Crystal & Space group & System & Theory & Computed minimum direct energy gap [eV] & experiment \\
\hline
monoclinic SnSi$_{5}$ & P2/m, #10 & - & mTASK & 0.689 & - \\
monoclinic SiSeS & P2/m, #10 & - & DD-RSH-CAM & 1.708 & - \\
cubic HgZn$_{3}$S$_{4}$ & P$\bar{4}$3m, #215 & - & HSE06 & 2.349 & - \\
monoclinic InAl$_{2}$N$_{3}$ & Cc, #9 & - & HISS & 4.085 & - \\
rhombohedral Zr$_{3}$TiS$_{8}$ & R$\bar{3}$m, #166 & at 4 GPa & r²SCANh & 0.776 & - \\
Na2LiRhH6 & P-3m1 & -1.6% biaxial strain in the (0001) plane & RS-DDH & 5.486 & - \\
rhombohedral CdAlSbSe & R3m, #160 & -3% biaxial strain in the (0001) plane, other dimensions held & MN15-L & 1.117 & - \\
AlBN2 & P-4m2 & - & HSE06 & 4.443 & - \\
tetragonal Ag$_{2}$ZnSiS$_{4}$ & I$\bar{4}$2m, #121 & - & PBEsol & 1.224 & Ag2ZnSiS4 (Pc): optical gap 3.28 eV \\
Ba2BiNbO6 & C2/m & - & LDA & 2.119 & Ba2BiNbO6 (double perovskite, R-3): smallest direct gap 3.24 eV (film, UV-vis transmission and reflection) \\
BaSe3 & P-421m & - & mTASK & 1.924 & smallest direct gap 1.7 eV (powder, optical absorption edge) \\
cubic CdHe$_{2}$HfF$_{6}$ & Fm$\bar{3}$m, #225 & - & WC & 6.547 & - \\